Calculated properties

Calculations on perovskite NdTiO2N with PBE yield a density of 6.51 g/cm³ and a decomposition energy ΔEd (compound minus competing phases) of 93 meV atom⁻¹.

Calculations on KBeSbF6 (P21) with r2SCAN yield a cell volume per atom of 17.5 Å³ per atom.

Calculations on tetragonal Mn5H2F8 (P4_2/mnm, tetragonal) with r2SCAN+U (remark: the magnetic order is undecided) yield a net magnetic moment μ of 0.00 μ_B/atom.

With GW (G₀W₀@r2SCAN), we obtain for cubic KNbF6 (Fm-3m, cubic) a calculated bandgap of 10.76 eV.

Calculations on tetragonal KSrNbTcO6 (P4/nmm, tetragonal) with r2SCAN yield a cell volume per atom of 12.6 Å³ per atom.

With r2SCAN+rVV10, we obtain for hexagonal RbCr2SbSe2 (P-6m2, hexagonal) a formation energy of -0.75 eV/atom.

Calculations on tetragonal AlBAs2 (I-42d, tetragonal) with HSEsol yield a formation energy of -0.23 eV/atom.

Calculations on KSrCl3 (R3c) with G₀W₀@r2SCAN yield a minimum direct gap from r²SCAN-based G₀W₀ of 8.55 eV and a smallest vertical gap minus band gap by single-shot GW on r2SCAN orbitals of 0.00 eV.

With HSEsol, we obtain for monoclinic Na2ZnSiTe4 (Pc, monoclinic) a formation energy of -0.58 eV/atom.

Calculations on cubic CaFe3C (Pm-3m, cubic) with r2SCAN yield a cell volume per atom of 13.4 Å³ per atom.

With PBE, we obtain for tetragonal Ca4Ni3B4N4 (P-42m, tetragonal) a cell volume per atom of 12.8 Å³ per atom.

Calculations on orthorhombic FeCl2 (Cmc2_1, orthorhombic) with r2SCAN+U yield a formation energy of -1.21 eV/atom. Measurements on FeCl2 (R-3m) find a formation enthalpy of -341.8 kJ/mol (298 K, review of thermochemical data).